LuGa₃ in #221 by rSCAN => cell volume per atom 18.0 Å³ per atom; vs experiment: volume 18.11 Å³/atom (diffraction)
SnSSe in #164, under biaxial strain of +0.5% in the (0001) plane by PBE+D3(BJ) => unit-cell edge length a 3.773 angstrom, unit-cell parameter c 11.75 angstrom, density 5.266 g cm⁻³, ⟨d_NN⟩ 2.647 angstrom, shortest S nearest-neighbour distance 2.616 angstrom, distance from S to its farthest first-shell neighbor 2.616 angstrom; vs experiment: unstrained SnSSe (CdI2 type (C6), P-3m1): a = 3.716 Å
HgPtF₆ in #166 by DFT-PBEsol (remark: doubtful) => hole conductivity effective mass (directional harmonic mean) 4.029 m_e
MgGeO3 in C2/m by DFT-PBEsol => calculated E_gap 2.64 eV; vs experiment: MgGeO3 (Pbca): optical gap 5.68 eV (polycrystal, 295 K, diffuse reflectance)
In2GaP3 in P3m1 by GFN1-xTB (tight binding) => cell volume per atom 24.9 Å³ per atom
cubic perovskite KMgF₃, +1% biaxial strain in (110), no Poisson relaxation by SevenNet-l3i5+D3(BJ) (machine-learned potential) (remark: without LO-TO splitting) => ω_max(Γ) 441 cm-1; vs experiment: unstrained KMgF3 (Pm-3m): highest zone-centre phonon 456.7 cm⁻¹ (single crystal, infrared reflectivity at room temperature)
AgPO3 in R3m by rev-vdW-DF2 => unit-cell edge length a 5.510 angstrom, unit-cell parameter c 7.799 angstrom, density 4.539 g cm⁻³, ⟨d_NN⟩ 1.693 angstrom
MnFe₃Ni₁₂ in #123, under biaxial strain of -1.6% in the (001) plane by DFT-PBEsol => lattice strain perpendicular to the (001) planes 1.752 %
CuFeTa₂O₇ in #5 by DFT-PBE => magnetic moment 0.42 μ_B/atom
Pb₅Ge₁₁ in #156, constrained to the Sn₅Ge₁₁ lattice by DFT (LDA) => density of states within about 0.4 eV of the Fermi energy 0.152 states/eV per atom
SnGe₂O₆ in #21 by PBE0@PBE => calculated minimum direct energy gap 5.175 eV
Ni₇Au in #225, constrained to the CuNi₇ lattice by AM05 => calculated E_gap 0.00 eV
Ca3P2O8 in R-3m by PBE0@PBE => calculated E_gap 8.36 eV
PbFCl-type BaFI by DFT-PBE => lowest Γ-point phonon frequency excluding acoustic modes (imaginary reported as negative) 57.10 cm-1, direction-averaged optical dielectric constant 3.609, directionally averaged long-wavelength refractive index 1.900, refractive index difference n_e − n_o -0.059
InGaAsSb in #25, uniaxial [100] strain of -1.2% by DFT (LDA) => cell volume per atom 27.8 Å³ per atom
Cd₂ZnTe₃ in #8, ordered variant in Cm by bond-order (force field) => G_H 18.55 GPa, Young's modulus (Voigt–Reuss–Hill average) 48.38 GPa, maximum zone-centre vibrational frequency of the computational cell 225.8 cm-1, configurational energy (Imm2 ordering taken as zero) 3.963 meV atom⁻¹, Poisson's ratio (Hill) 0.304, longitudinal sound velocity v_l (polycrystalline) 3.347 km s⁻¹
AlSbO₄ in #154 by DFT-PBE (remark: doubtful: it includes the strain energy of another functional's geometry) => E_f -1.86 eV per atom
GaAs by DFT-PBEsol => density 5.289 g cm⁻³, ⟨d_NN⟩ 2.452 angstrom, unit-cell edge length a 5.663 angstrom, average of the 4 shortest interatomic distances from the As site 2.452 angstrom; vs experiment: density 5.318 g/cm³ (cubic, 300 K), a = 5.653 Å (zincblende, 300 K)
Cs₄PtPdF₁₂ in #166 by DFT-PBE => conduction-band effective mass 6.75 m_e
vacancy-ordered double perovskite K₂SnBr₆ in #225, +1.6% biaxial strain in (001), no Poisson relaxation by PBE0@PBE => calculated E_gap 3.05 eV
Sn2CGe in Pmm2 by DFT-PBEsol (remark: doubtful) => mean first-shell distance at the Sn site 2.640 angstrom
GeSb₂Se₂Te₂, 2D form, strained +1.2% along both in-plane axes by DFT-PBE => strain energy per atom 2.114 meV atom⁻¹, mean in-plane 2D stress (positive = tensile) 1.296 N/m
Cu₃In₂ScO₆ in #12 by MACE-MPA-0 (machine-learned potential) => cell volume per atom 14.0 Å³ per atom
Fe₂PbGeI₂, 2D form, constrained to the Al₂PbGeI₂ lattice by DFT-PBE (remark: doubtful) => E_vac − E_F 4.17 eV